First-principles data

[DFT (PBEsol)] RbLiSe2 (P63/mmc) (remark: doubtful): direction-averaged hole mass m_h (harmonic mean) = 0.913 mₑ
[DFT (PBE)] trigonal Hf2TiCrN4 (P-3m1), 2/2 SL: calculated density = 9.789 g/cm^3, mean nearest-neighbour (NN) spacing = 2.193 Å, cell parameter a = 3.065 Å, unit cell dimension c = 21.38 Å, average distance d_avg from Ti to the 6 nearest atoms = 2.193 Å, average distance d_avg from Cr to the 6 nearest atoms = 2.155 Å
[HSEsol] SnBiSbTe4, sheet: computed lowest direct bandgap = 1.068 eV
[DFT (r2SCAN)] chalcopyrite CuGaSe2 (I-42d): direction-averaged hole mass m_h (harmonic mean) = 0.150 mₑ; vs expt.: hole mass = 1.2 m_e
[SCAN] zirconium disulphide (ZrS2), sheet, 2L, θ = 180°, S aligned over a deeper S atom: computed lowest direct bandgap = 1.981 eV
[DFT (LDA)] Mo2Ni2Cu2AlIr (Pmmm), 1 + 1 superlattice: computed energy gap = 0.0 eV
[PBE+D3(BJ)] dithallium oxide (Tl2O), sheet: valence band maximum below the vacuum level = 4.7 eV
[SCAN] orthorhombic FePtB2 (Pmc2_1) (remark: doubtful): DOS near E_F (about ±0.4 eV) = 0.333 states/eV per atom
[DFT (PBE)] trigonal ordered Cd0.25Zn0.75Se0.25S0.25Te0.5 (P3m1), 1/1 SL: computed energy gap = 0.0 eV
[DFT (PBEsol)] orthorhombic ZrTi2VSi2Ge2 (Pmmm), 2/2 SL: cell volume per atom = 15 Å³ per atom
[PBE+SOC] molybdenum(IV) selenide (MoSe2), sheet, bilayer, 180° twist, Se on top of Se: valence band maximum below the vacuum level = 5.3 eV
[rev-vdW-DF2] WSe2, sheet, two layers, parallel, Se over a hollow: cell parameter a = 3.301 Å, mean nearest-neighbour (NN) spacing = 2.543 Å, thickness between the outermost atoms = 9.957 Å, interlayer separation d (center to center) = 6.590 Å
[DFT (LDA)] SnSb2Se2Te2, sheet (remark: doubtful: it includes the strain energy of another functional's geometry): formation energy = -0.2 eV per atom
[DFT (PBE)] rhombohedral ordered Ga0.5Al0.5As (R3m): cell volume per atom = 24 Å³ per atom
[DFT (PBE)] tetragonal perovskite barium titanium oxide: cell parameter a = 3.986 Å, calculated density = 5.825 g/cm^3, mean nearest-neighbour (NN) spacing = 2.088 Å, average distance d_avg from Ba to the 12 nearest atoms = 2.869 Å; vs expt.: a = 3.995, c = 4.033 Å (tetragonal perovskite, powder, XRD Rietveld refinement), density = 6.02 g/cm³ (300 K)
[PW91] monoclinic ordered ZrSnS2Se0.5Te1.5 (Cm), 1/1 SL: DOS near E_F (about ±0.4 eV) = 0.266 states/eV per atom